DFT-r2SCAN gives WMoSi2C4 (P3m1) (+2% uniaxial strain along [0001]) (remark: without LO-TO splitting) a highest zone-center phonon frequency of 794 cm⁻¹.

vdW-DF3-opt1 predicts that Li3VS3Se (R3m) has a formation energy of -1.14 eV per atom.

DFT-HSE06 predicts that rhombohedral LaFeO3 (R-3c) (remark: doubtful: it includes the strain energy of another functional's geometry) has a formation energy of -2.68 eV per atom. As measured, LaFeO3 (Pnma) has a formation enthalpy of -1351 kJ/mol (compiled experimental thermochemistry).

DFT-HSE06 gives rhombohedral ordered In₀.₅Al₂.₅N₂Sb (R3) (on the lattice of InAl5N4As2) a computed band gap of 0.56 eV.

r2SCAN+rVV10 gives monoclinic Tl₃TeI (C2/m) a lowest optical phonon at the zone centre (negative if imaginary) of 15.96 cm⁻¹.

r2SCAN+rVV10+SOC predicts that Mo2Ga2C (P63/mmc) has a density of states within about 0.2 eV of the Fermi level of 0.389 states/eV per atom.

SevenNet-0 (machine-learned potential) gives rhombohedral CdAl₄P₄Te (R3m) (-2% uniaxial strain along [11-20]) a volume of 22.8 Å³ per atom.

HSE06+BSE gives orthorhombic RbO₂Cl (Cmcm) (+5.4% shear strain between [001] and [100]) a binding energy of the lowest direct exciton of 3.398 eV and an energy of the lowest bright exciton of 3.872 eV.

DFT-HSE06 gives Mo3Ir (Pm-3n) (+1% uniaxial strain along [111]) a computed band gap of 0.00 eV. Experimentally, unstrained Mo3Ir (Pm-3n) has a band gap of 0 eV (a metal, no gap).

HISS+SOC gives trigonal TaMoS₃Se (P3m1) a density of states within about 0.2 eV of the Fermi level of 0.222 states/eV per atom.

PET-OMAD-S (machine-learned potential) gives monoclinic ordered Ba₂ZnSb₀.₅As₀.₅Bi (Cm) a bulk modulus of 27 GPa.

rSCAN gives tetragonal GaAl₄N₂P₃ (I4̄m2) (-1.2% biaxial strain in the (001) plane) (remark: doubtful: the gap is so narrow that the bands may be crossed or inverted) a computed smallest direct gap of 0.079 eV.